At the HSEsol+SOC level, K2Ca2AsP (space group P-4m2) shows a calculated minimum direct energy gap of 1.938 eV.
At the r²SCAN level, ordered In0.75Al0.25As (space group Amm2) shows a calculated minimum direct energy gap of 0.569 eV.
According to CHGNet 0.3.0 (machine-learned potential), w-BAs (uniaxial [0001] strain of -4.5%) has a strain energy of 14.06 meV atom⁻¹ and a uniaxial stress σ (positive in tension) of -7.103 GPa.
According to WC, Ni4PtMn (space group Cmmm) has a calculated band gap of 0.00 eV.
Experimentally, Zn2CaAs2 (P-3m1) has a volume of 21.03 Å³/atom (diffraction). According to LDA, Zn2CaAs2 (space group P-3m1) has a mean atomic volume of 19.6 Å3/atom.
According to r²SCAN, MnCu8 (space group I4/mmm) (remark: not the ground state; without LO-TO splitting) has a highest optical phonon frequency at Γ of 243 cm⁻¹.
According to r²SCAN, hexagonal SnPt (remark: without LO-TO splitting) has a highest optical phonon frequency at Γ of 187 cm⁻¹.
At the PBEsol level, MgCd3Ge8 (space group R-3m) shows an incompressibility of 54 GPa.
According to LC-ωPBE, MoLi2NaF6 (space group R-3) (uniaxial [0001] strain of +1.5%) has a calculated band gap of 10.62 eV.
At the MS2 level, InPtMg (space group F-43m) shows a density of states N(E) averaged over approximately EF ± 0.2 eV of 0.437 states/eV per atom and a mean Fermi speed of 9.190 10⁵ m/s.
At the LDA level, Hg3Zn3Se2S2Te2 (space group Cm) (remark: doubtful: it includes the strain energy of another functional's geometry) shows an enthalpy of formation of -0.37 eV/atom.
At the B1WC level, InLiSb (space group P-3m1) shows a mean atomic volume of 27.0 Å3/atom.
Experimentally, unstrained BeSiN2 (Pna21) has a volume of 8.36 Å³/atom (diffraction). According to r²SCAN, chalcopyrite BeSiN2 (space group I-42d) (biaxial ε∥ = +1.5%, (100) plane) has a mean atomic volume of 8.5 Å3/atom.
At the PET-OMAD-S (machine-learned potential) level, AgCd2BaSi (space group I4mm) (remark: without LO-TO splitting) shows a highest optical phonon frequency at Γ of 257 cm⁻¹.
According to HSE06, ZnLi4N2 (space group R-3m) (remark: doubtful: it includes the strain energy of another functional's geometry) has an enthalpy of formation of -0.39 eV/atom.
At the MACE-MPA-0 (machine-learned potential) level, FeRh4 (space group I4/m) (remark: not the ground state) shows a mean atomic volume of 13.8 Å3/atom.